DFT results

crystal, space group, system, method, volume per atom [Å³/atom], expt.
Mg5Co9P7, P-6, -, DFT-PBEsol, 12.2, -
TaNbC2, P-6, -2% biaxial strain in the (10-10) plane, DFT-PBEsol, 11.8, -
C15 YIr2, -, -, DFT-PBEsol, 17.5, volume = 17.58 Å³/atom (diffraction)
molybdenum monoboride, I41/amd, biaxially strained by +3% in the (100) plane, DFT-PBEsol, 10.6, unstrained MoB (I41/amd): volume = 10.23 Å³/atom (diffraction)
LiAgTa2O6, R3, biaxially strained by -1.5% in the (0001) plane, DFT-PBEsol, 11.2, -
RhIr3O8, Cmmm, -, MACE-MPA-0 (machine-learned potential), 11.1, -
L12 Fe3Pd, Pm-3m, -, DFT-PBE, 13.1, volume = 13.91 Å³/atom (diffraction)
CSi5, P-6m2, -, DFT-r2SCAN, 16.7, -
Ta2Al3C4, P63/mmc, biaxially strained by -2% in the (11-20) plane, DFT-r2SCAN, 10.9, -
InGa4P5, I-4m2, -, DFT-PBEsol, 21.1, -
wurtzite InAs, P63mc, -, DFT-PBE, 29.4, InAs (F-43m): volume = 27.79 Å³/atom (diffraction)
Mg2AsBr, R3m, -, DFT-r2SCAN, 28.7, -
CoNi4Si10, Immm, +3% uniaxial strain parallel to [001], DFT-PBE, 13.4, -
Y6TaNbO14, C2/m, biaxially strained by +1.5% in the (010) plane, SevenNet-l3i5+D3(BJ) (machine-learned potential), 13.6, -
Zn5S3Se2, R3m, -, DFT-PBEsol, 20.5, -
NbMo2ReS8, P-6m2, biaxially strained by -1.5% in the (0001) plane, PBE+D3(BJ), 17.1, -
zinc aluminate spinel, -, +0.75% uniaxial strain parallel to [111], DFT-PBEsol, 9.6, unstrained ZnAl2O4 (Fd-3m): volume = 9.44 Å³/atom (diffraction)
YSbTe4, P-6m2, at 1.5 gigapascals, MACE-MPA-0 (machine-learned potential), 31.7, -
InAl2GaS6, R3, biaxially strained by +2.4% in the (11-20) plane, PET-MAD-S 1.6+D3(BJ) (machine-learned potential), 18.9, -
GaVCGe, P3m1, at 3 gigapascals, PET-OMat-S (machine-learned potential), 15.0, -
MgCdZnO3, Imm2, -, DFT-PBE, 13.7, -
WO2Br, P4/mmm, -, PET-OMat-S (machine-learned potential), 20.2, -
Cu2HgSiTe4, Ama2, -, PET-OMat-S+D3(BJ) (machine-learned potential), 27.5, -
Ti4CN, I-4m2, -, SevenNet-l3i5 (machine-learned potential), 13.1, -